beta-Si3N4 [P63/m] (-1.2% biaxial strain in the (0001) plane) was studied in MACE-MPA-0 (machine-learned potential), where its cell volume per atom equals 10.4 Å^3/atom. Experimentally, unstrained Si3N4 (P63/m) has a volume of 10.40 Å³/atom (295 K, diffraction).
Within mBJ, tungsten molybdenum telluride (WMoTe4) [P-6m2] (biaxial ε∥ = +1%, (0001) plane) is found to have a calculated energy band gap of 0.82 eV.